First-principles data

Q: What does r2SCAN+rVV10 give for CrO3 [Ama2, no. 40] (-1.2% biaxial strain in the (001) plane)?
A: The energy relative to the unstrained cell is 0.848 meV/atom and the mean in-plane stress, positive in tension is -0.878 GPa.

Q: What does PET-OMat-S (machine-learned potential) give for SrTi2B2O7 [R32, no. 155] (+1.5% uniaxial strain along [11-20])?
A: The volume is 16.2 Å³ per atom.

Q: What does PET-MAD-S 1.6 (machine-learned potential) give for Ti3IrSi4 [Pm, no. 6] (-0.75% uniaxial strain along [100])?
A: The volume is 14.3 Å³ per atom.

Q: What does PET-MAD-S 1.6 (machine-learned potential) give for InGaO3 [P6_3/mmc, no. 194]?
A: The shear modulus (Hill average) is 85.36 GPa, the Young's modulus (Hill average) is 223.0 GPa, the elastic constant C11 is 295.0 GPa, the elastic constant C12 is 151.3 GPa, the elastic constant C13 is 135.1 GPa and the elastic constant C33 is 292.1 GPa.

Q: What does DFT (PBE) give for W3Co20B6 [Fm-3m]?
A: The magnetic moment is 0.42 μB per atom.

Task: estimate the PET-OMAD-S+D3(BJ) (machine-learned potential) result for CdI2-type HfS2.
Answer: volume 20.3 Å³ per atom

Task: estimate the SevenNet-l3i5 (machine-learned potential) result for Sn5Si3 [P3m1, no. 156].
Answer: volume 29.6 Å³ per atom

Q: What does DFT (r2SCAN) give for NaNbN2 [R-3m, no. 166] (+2% biaxial strain in the (0001) plane)?
A: The electron effective mass is 0.70 electron masses.

Task: estimate the DFT (r2SCAN) result for famatinite-type Cu3AsSe4 (+1.5% uniaxial strain along [100]).
Answer: density of states within about 0.2 eV of the Fermi level 0.259 states/eV per atom, energy relative to the unstrained cell 0.675 meV/atom and uniaxial stress, positive in tension 0.713 GPa

Q: What does DFT (PBE) give for 4H-Ge [P63/mmc]?
A: The lattice constant a is 4.073 Å, the lattice constant c is 13.35 Å, the density is 5.031 g/cm³, the mean distance to the nearest neighbour is 2.492 Å, the shortest distance from Ge to its first shell of neighbours is 2.488 Å and the longest distance from Ge to its first shell of neighbours is 2.513 Å.
Experimentally, it has a = 3.99, c = 13.107 Å (4-layer polytype, powder X-ray diffraction refinement). Experimentally, Ge (cubic, Fd-3m) has a density of 5.323 g/cm³ (298 K).

Q: What does DFT (PBE) give for Sc2Pb2CP2 [P-6m2] (on the lattice of Sc2Cd2CP2)?
A: The density of states at the Fermi level is 0.299 states/eV per atom.

Task: estimate the PET-OMat-S (machine-learned potential) result for W2VN3 [P-6].
Answer: volume 10.5 Å³ per atom

Task: estimate the MACE-MPA-0 (machine-learned potential) result for InGa2AlO6 [R3].
Answer: shear modulus (Hill average) 82.62 GPa, Young's modulus (Hill average) 215.9 GPa, elastic constant C11 331.9 GPa, elastic constant C12 152.4 GPa, elastic constant C13 108.4 GPa and elastic constant C33 285.4 GPa

Q: What does DFT (PBE) give for Ge3SiO8 [P2, no. 3]?
A: The lattice constant a is 4.313 Å, the lattice constant b is 5.335 Å, the lattice constant c is 4.770 Å, the density is 5.657 g/cm³, the mean distance to the nearest neighbour is 1.847 Å and the β of the conventional cell is 90.66 °.

Task: estimate the PET-OMat-S (machine-learned potential) result for Al3PAsSb [P3m1].
Answer: lowest optical phonon at the zone centre (negative if imaginary) 52.38 cm⁻¹

Task: estimate the MACE-MPA-0 (machine-learned potential) result for LiBe2SiGe [P4/nmm, no. 129] (-1.5% biaxial strain in the (001) plane, other dimensions held).
Answer: energy relative to the unstrained cell 3.235 meV/atom and mean in-plane stress, positive in tension -2.515 GPa

Task: estimate the SCAN result for WMoC2 [R-3m] (on the lattice of TaMoC2).
Answer: density of states within about 0.2 eV of the Fermi level 0.572 states/eV per atom and mean Fermi velocity 6.272 10⁵ m/s

Task: estimate the LDA+U result for NdGa3 [Pm-3m, no. 221].
Answer: calculated band gap 0.00 eV

Task: estimate the DFT (r2SCAN) result for NaLaHf2O6 [P4/mmm].
Answer: calculated smallest direct gap 4.298 eV

Q: What does PET-OMat-S (machine-learned potential) give for W3MoO12 [P4, no. 75]?
A: The lowest optical phonon at the zone centre (negative if imaginary) is -137.2 cm⁻¹.

Task: estimate the DFT (PBEsol) result for La3FeAl2O9 [Cmmm].
Answer: formation energy -3.11 eV per atom

Q: What does PBE+D3(BJ) give for CdI2-type HfSe2?
A: The elastic constant C33 is 46.23 GPa, the elastic constant C44 is 14.25 GPa and the Poisson's ratio (Hill average) is 0.204.

Q: What does RPBE give for Y3Sc2InN6 [Cm, no. 8] (+4.5% shear strain between [100] and [010])?
A: The hole mass (harmonic mean over directions) is 0.671 m_e.

Q: What does DFT-LDA give for TiWN2 [P-6m2, no. 187] (at 4 GPa)?
A: The density of states within about 0.2 eV of the Fermi level is 0.454 states/eV per atom and the mean Fermi velocity is 2.328 10⁵ m/s.

Task: estimate the HSE06@PBE result for Li2TaNbO6 [R-3, no. 148] (+1.6% biaxial strain in the (0001) plane, other dimensions held).
Answer: calculated smallest direct gap 4.846 eV

Q: What does AM05 give for TlPbI2Br [P4/mmm, no. 123]?
A: The electron effective mass is 0.15 electron masses.

Task: estimate the DFT (r2SCAN) result for PtSi [F-43m].
Answer: density of states within about 0.2 eV of the Fermi level 0.387 states/eV per atom, mean Fermi velocity 9.994 10⁵ m/s, shear modulus (Hill average) 2.93 GPa, Young's modulus (Hill average) 8.72 GPa and energy relative to the Pnma structure 265.1 meV/atom

Q: What does PBE+D3(BJ) give for HfPtS4 [P2/m, no. 10]?
A: The volume is 19.7 Å³ per atom.

Q: What does PET-MAD-S 1.6+D3(BJ) (machine-learned potential) give for CuHFCl [R3m] (+1% biaxial strain in the (0001) plane)?
A: The volume is 17.2 Å³ per atom.

Task: estimate the vdW-DF-cx result for ReMoO6 [P4/nmm, no. 129] (-4.5% biaxial strain in the (001) plane).
Answer: calculated band gap 0.00 eV

Q: What does DFT (r2SCAN) give for CuPt-ordered InGaSb2 (-0.75% biaxial strain in the (0001) plane)?
A: The lowest optical phonon at the zone centre (negative if imaginary) is 42.19 cm⁻¹.

Q: What does DFT-LDA give for Hg4Cr2As3I3 [Pm, no. 6] (+1.5% biaxial strain in the (100) plane, other dimensions held)?
A: The calculated band gap is 0.00 eV.